Calculated properties

Na2CrO4 (R-3) (+1% biaxial strain in the (0001) plane) was studied in PET-OMat-S (machine-learned potential), where its volume equals 17 Å³ per atom. In experiments on unstrained Na2CrO4 (Cmcm), the volume is 13.84 Å³/atom (diffraction).
Within rSCAN, tetragonal AlRb₃F₆ (I4/mmm, tetragonal) is found to have a mean electron mass of 0.53 electron masses.
CuMoO4 (P2/c) was studied in PBEsol, where its density of states within about 0.4 eV of the Fermi level equals 0.414 states/eV per atom, its spin polarisation near the Fermi level equals -50.92 % and its largest spin moment on one atom equals 0.588 μB.
Within r2SCAN, ZrVN2 (P3m1) (+2% biaxial strain in the (0001) plane) is found to have a density of states within about 0.4 eV of the Fermi level of 0.586 states/eV per atom and a mean in-plane stress, positive in tension of 8.214 GPa.
Within PET-OMat-S (machine-learned potential), monoclinic PbAgLiSe₂ (P2/c, monoclinic) is found to have a bulk modulus of 30 GPa.
rhombohedral Ga₄B₃N₇ (R3, rhombohedral) was studied in MVS, where its mean electron mass equals 0.51 electron masses.
hexagonal Mo₆HfP₄ (P6̄m2, hexagonal) was studied in r2SCAN, where its volume equals 15 Å³ per atom.
Within r2SCAN, TiRuRhTl (F-43m) is found to have a bulk modulus of 200 GPa.
rhombohedral ScTiBr₆ (R3̄, rhombohedral) was studied in PET-OMat-S (machine-learned potential) (remark: without LO-TO splitting), where its top optical phonon equals 240 cm⁻¹.
trigonal TiSc₂N₃ (P3̄m1, trigonal) was studied in r2SCAN, where its lattice constant a equals 3.111 Å, its lattice constant c equals 7.667 Å, its density equals 4.648 g/cm³ and its mean distance to the nearest neighbour equals 2.186 Å.
monoclinic Mn₆S₄SeTe (Cm, monoclinic) (+1.5% axial strain in the [001] direction) was studied in PBEsol (remark: not the ground state), where its density of states within about 0.4 eV of the Fermi level equals 0.620 states/eV per atom, its spin polarisation near the Fermi level equals -22.22 %, its largest spin moment on one atom equals 4.197 μB, its energy relative to the unstrained cell equals 0.569 meV/atom and its uniaxial stress, positive in tension equals 0.589 GPa.
Within MACE-MPA-0 (machine-learned potential), Co4Ni3Ag (P-4m2) is found to have an elastic constant C44 of 110.4 GPa, a Poisson's ratio (Hill average) of 0.293, a longitudinal speed of sound in a polycrystal of 5.664 km/s, a transverse speed of sound in a polycrystal of 3.067 km/s and an elastic Debye temperature of 446.9 K.
cubic NbCsCl₆ (F4̄3m, cubic) was studied in HSE06, where its calculated band gap equals 3.5 eV.
Within AM05, Co3Si (P63/mmc) is found to have a density of states within about 0.2 eV of the Fermi level of 1.090 states/eV per atom.
Within r²SCAN+D3(BJ), monoclinic InCuBr₄ (C2/m, monoclinic) (+2.4% biaxial strain in (100), no Poisson relaxation) is found to have a mean distance to the nearest neighbour of 2.679 Å, a shortest distance from Cu to its first shell of neighbours of 2.695 Å and a longest distance from Cu to its first shell of neighbours of 2.735 Å.
triclinic C₁₂H₄F₄Cl₂Se₂ (P1̄, triclinic) was studied in LDA, where its calculated band gap equals 1.5 eV.